First-principles data

| Formula | Symmetry | Case | Functional | Remark | Result | experiment |
|---|---|---|---|---|---|---|
| CsAgZn12Al2 | Amm2, No. 38 | - | r²SCAN+rVV10 | - | bulk modulus 55 GPa | - |
| (0001)-oriented TaS2 surface | P6_3/mmc, No. 194 | - | DFT-r2SCAN | - | surface energy 0.04 J/m2 | - |
| ScZnPO | R-3m | - | DFT-HSE06 | - | theoretical band gap 1.43 eV | - |
| ScB3C3 | R-3c, No. 167 | - | DFT-r2SCAN | - | shear modulus 113 GPa; Young's modulus 278 GPa | - |
| Rh15Ir(BO3)16 | R-3 | - | DFT-r2SCAN | or more | hole mass in the lightest direction 50.00 mₑ; hole mass in the heaviest direction 50 mₑ | - |
| Ca2MgPd13Si2 | R3m, No. 160 | - | DFT-r2SCAN | - | net moment 0.00 μB/atom | - |
| AlO(OH) | Cm, No. 8 | - | DFT-HSE06 | - | theoretical least direct gap 5.27 eV | - |
| CuTe | P-3m1, No. 164 | no spin | DFT-r2SCAN | - | energy of formation 0.01 eV/atom | CuTe (Pmmn): formation enthalpy -23.6 kJ/mol (powder, 298 K, emf) |
| Ag8Mg15AuGa7TiS32 | P1, No. 1 | - | r²SCANh | - | density 3.50 g/cm³ | - |
| TlTm3V4O16 | P-4m2, No. 115 | - | DFT-r2SCAN | 4f moments left out | net moment 0.00 μB/atom | - |
| LuHfTaNbC4 | P2/m, No. 10 | - | DFT-r2SCAN | - | volume 12.1 Å³/atom | - |
| orthorhombic BaGeO3 | - | - | DFT-HSE06 | - | theoretical least direct gap 5.55 eV | - |
| Mg10Ni3Pt27 | I4/m, No. 87 | - | DFT-r2SCAN | the magnetic order is undecided | largest atomic moment 0.88 μB; magnetisation 0.07 T; size of the spin polarisation at Fermi level 9 %; lead of parallel spins over the best other order 1 meV per magnetic atom | - |
| ordered GaSe0.5S0.5 | P6_3mc, No. 186 | - | HSEsol | - | energy of formation -0.71 eV/atom | - |
| Cs12Ag5CuSnTa5Te20Se4 | F222, No. 22 | - | r²SCAN+rVV10 | - | volume 39.0 Å³/atom | - |
| Sc3Zr6Ga2Ge6Te | Pmmn, No. 59 | - | r²SCAN+rVV10 | - | net moment 0.00 μB/atom | - |
| Li3BiZn2O6 | Fddd | (113) surface | r²SCAN+rVV10 | - | surface energy 1.14 J/m2 | - |
| pyrite-type NiP2 | - | - | DFT-r2SCAN | - | density 4.98 g/cm³; cohesive energy 4.23 eV/atom; states at Fermi level 0.059 per eV per atom | density 4.7 g/cm³ (pyrite) |
| CdBiSb | P1 | interstitial H | r²SCAN+rVV10 | in a cell of 12 atoms | binding energy of one added H atom -0.56 eV; volume that one added H atom takes up 7.3 Å³ | - |
| TaNi5PtTe2 | C2/m, No. 12 | - | DFT-r2SCAN | - | shear modulus 43 GPa; Young's modulus 114 GPa | - |
| Rb2LiFeF6 | Fm-3m, No. 225 | - | r²SCAN+U | - | volume 13.8 Å³/atom | Rb2LiFeF6 (R-3m): volume 14.37 Å³/atom (diffraction) |
| V19S36 | P1, No. 1 | - | DFT-r2SCAN | - | volume 18.4 Å³/atom | - |
| LaLuO3 | R3c | (10-10) surface | DFT-r2SCAN | a learned potential puts a cut that couldn't be used 0.26 J/m² lower | semilocal electron affinity 0.24 eV; semilocal ionisation energy 4.89 eV | - |
| (010)-oriented alpha-MnMoO4 surface | - | - | r²SCAN+U | - | surface energy 0.36 J/m2 | - |
| TiPt2Al7 | I4/mmm, No. 139 | - | DFT-r2SCAN | - | volume 16.5 Å³/atom | - |
| HfP2 | Pnma, No. 62 | helium interstitial | DFT-r2SCAN | - | binding energy of one added He atom -2.95 eV; volume that one added He atom takes up 6.4 Å³; change of the cell's net moment with one He atom added 0.00 μB | - |
| YZrP2 | P4/mmm, No. 123 | helium interstitial | DFT-r2SCAN | in a cell of 16 atoms | binding energy of one added He atom -2.56 eV; volume that one added He atom takes up 7.9 Å³ | - |
| Ag | P-3m1, No. 164 | - | DFT (LDA) | - | volume 17.4 Å³/atom | Ag (Fm-3m): volume 17.05 Å³/atom (293 K, diffraction) |
| (011)-oriented Fe2Cr3O12 surface | Pbcn, No. 60 | - | r²SCAN+U+rVV10 | - | surface energy 0.59 J/m2 | - |
| InCl | P4/nmm | - | DFT-HSE06 | - | theoretical least direct gap 2.15 eV | - |
| MnTi2O6 | P42/mnm | (110) surface | the study of adsorption in HSE06 (starting from r²SCAN's structures) | - | adsorption energy of H by HSE06 -2.75 eV | - |
| Gd3Lu4ScH8O8 | P-4, No. 81 | - | DFT-r2SCAN | - | density 7.99 g/cm³; energy above competing phases 22 meV/atom; cohesive energy 5.54 eV/atom | - |